Calculations on tetragonal potassium indium chloride (KInCl4) (I-4, tetragonal) with DSH yield a calculated lowest direct bandgap of 7.373 eV. Calculations on MgLa2YN (P4/mmm) with SevenNet-l3i5 (machine-learned potential) yield a lowest zone-centre optic mode frequency (negative when imaginary) of -113.1 cm^-1. With HSE06, we obtain for orthorhombic AgGeNO (Pmmn, orthorhombic) (remark: doubtful: it relaxed to a cell whose proportions differ from the given one's by over 8%) a calculated E_g of 0.0 eV. With r2SCAN, we obtain for tetragonal Hf-Pt-Al compound HfPt5Al4 (P4/mmm, tetragonal) a density of 13.87 g/cm^3, a mean nearest-neighbor separation of 2.656 angstrom, a lattice parameter along the a axis of 3.135 angstrom, a unit-cell parameter c of 15.37 angstrom and a first-shell ⟨d⟩ at the Pt site of 2.833 angstrom. With PBEsol+U, we obtain for tetragonal KCs4CuO2Se (P4/mmm, tetragonal) a calculated lowest direct bandgap of 1.049 eV. With PBEsol, we obtain for cubic silver copper antimonide (AgCuSb) (F-43m, cubic) (-4.5% biaxial strain in the (001) plane) a lowest zone-centre optic mode frequency (negative when imaginary) of 85.25 cm^-1. With HSE06, we obtain for tetragonal gadolinium vanadate (I41/amd, tetragonal) a lowest zone-centre optic mode frequency (negative when imaginary) of 101.7 cm^-1. With PBEsol, we obtain for orthorhombic Ca8SeSTe6 (Pmm2, orthorhombic) a polycrystalline shear wave velocity of 1.521 km s⁻¹ and a Debye temperature from elastic constants of 154.9 K. Calculations on tetragonal Zn5S2SeTe2 (I-4m2, tetragonal) with Stillinger-Weber (force field) yield an average volume per atom of 24 Å3/atom. Calculations on tetragonal niobium monosulfide (I41md, tetragonal) with PBEsol yield a bulk resistivity at room temperature of 30 micro-ohm cm. Calculations on monoclinic nickel cadmium antimonide (Ni4CdSb) (C2/m, monoclinic) with PBEsol+DMFT yield a maximum dynamically screened moment of a d shell in the paramagnetic state of 0.122 Bohr magnetons, an instantaneous d-shell moment (maximum over sites) of 0.949 Bohr magnetons and a ratio of the quasiparticle effective mass to the band mass of 1.534. Calculations on hexagonal zinc sulfide (P63mc, hexagonal) (+1% uniaxial strain along [1-100]) with HSE06 yield a unit-cell parameter c of 50.03 angstrom, a density of 4.035 g/cm^3, a mean nearest-neighbor separation of 2.350 angstrom, a minimum distance from Zn to its nearest neighbors of 2.350 angstrom, a longest center-to-vertex distance in the Zn coordination polyhedron of 2.359 angstrom and a mean transverse normal strain of -0.280 %. In experiments on unstrained ZnS (16-layer polytype, P63mc), a = 3.82, c = 50.08 Å (diffraction). In experiments on unstrained ZnS (phase not stated), the density is 4.102 g/cm³.